Computed values

Q: What does r2SCAN+rVV10 give for Hg5Se2Te3 (R3m, No. 160) (+1.5% uniaxial strain along [1-100])?
A: The calculated bandgap energy is 0.00 eV.

Task: estimate the optPBE-vdW result for barium zirconate (Imma, No. 74) (on the lattice of SrZrO3).
Answer: calculated bandgap energy 3.46 eV
When unstrained BaZrO3 (perovskite, Pm-3m) is measured, the band gap is 5.0 eV (powder, optical spectroscopy).

Q: What does hybrid DFT (HSE06) give for LaPbO2Br (I4mm) (+2% biaxial strain in the (001) plane, other dimensions held)?
A: The calculated bandgap energy is 3.79 eV.

Q: What does DFT (r2SCAN) give for HfTaTi2N4 (Pmm2) (on the lattice of HfZrTi2N4)?
A: The calculated bandgap energy is 0.00 eV.

Task: estimate the r2SCANh result for carbonyl sulfide (R3m, No. 160) (at 3 GPa).
Answer: calculated bandgap energy 5.50 eV

Task: estimate the hybrid DFT (HSE06) result for alumina (Pbcn, No. 60).
Answer: calculated bandgap energy 7.50 eV
Experimentally, Al2O3 (phase not stated) has a band gap of 9.0 eV.

Task: estimate the LDA (VWN) result for Ba3CdO4 (Cmmm, No. 65) (on the lattice of Ba3SrO4).
Answer: calculated bandgap energy 1.08 eV

Task: estimate the rMS-RPBEl result for VH4O2Br2 (C2/m, No. 12) (remark: not the ground state).
Answer: calculated bandgap energy 1.95 eV

Q: What does HSE12 give for Pt2ZnCu5 (I4/mmm)?
A: The calculated bandgap energy is 0.00 eV.

Task: estimate the hybrid DFT (HSE06) result for CuScCl4 (I-4, No. 82).
Answer: calculated bandgap energy 4.04 eV

Q: What does HSE06+D3 give for LaBrI2 (Cmcm, No. 63)?
A: The calculated bandgap energy is 3.34 eV.

Q: What does hybrid DFT (HSE06) give for rubidium iodide (P63/mmc, No. 194)?
A: The calculated bandgap energy is 4.85 eV.
Experimentally, RbI (Fm-3m) has a band gap of 6.37 eV.

Q: What does DFT (r2SCAN) give for Be2HgZnS4 (R3m, No. 160)?
A: The calculated bandgap energy is 1.49 eV.

Q: What does CAM-B3LYP give for α-lead(II) oxide (P4/nmm, No. 129) (-0.8% uniaxial strain along [100])?
A: The calculated bandgap energy is 4.50 eV.
As measured, unstrained PbO (litharge (α, tetragonal), P4/nmm) has a band gap of 1.9 eV.

Q: What does r2SCAN+D3(BJ)-ATM give for ZnCd2Al3Bi3Se3 (Cm, No. 8) (on the lattice of ZnCd2Al3Bi3Te3)?
A: The calculated bandgap energy is 0.00 eV.

Q: What does hybrid DFT (HSE06) give for Ti6Fe4ZnIn (I4/mmm, No. 139)?
A: The calculated bandgap energy is 0.00 eV.

Task: estimate the DFT (LDA) result for Sc6AsPS4 (C2/m, No. 12).
Answer: calculated bandgap energy 0.00 eV

Task: estimate the DFT (r2SCAN) result for MgCd3SeTe3 (P3m1, No. 156) (+0.75% uniaxial strain along [11-20]).
Answer: calculated bandgap energy 1.02 eV

Q: What does HISS give for SrPtSn3 (Fmm2, No. 42)?
A: The calculated bandgap energy is 0.00 eV.

Q: What does DFT (LDA) give for GeSi4C (Cm, No. 8)?
A: The calculated bandgap energy is 0.00 eV.

Q: What does hybrid DFT (HSE06) give for Rb2CsKAg4Se4 (C2/m, No. 12)?
A: The calculated bandgap energy is 1.05 eV.

Q: What does HISS give for ReCrB2 (Amm2, No. 38)?
A: The calculated bandgap energy is 0.00 eV.

Q: What does RS-DDH give for MgZnS2 (P3m1, No. 156) (+3% uniaxial strain along [1-100], other dimensions held)?
A: The calculated bandgap energy is 3.94 eV.

Task: estimate the ωB97X result for SbN9 (R-3, No. 148) (at 8 GPa).
Answer: calculated bandgap energy 7.09 eV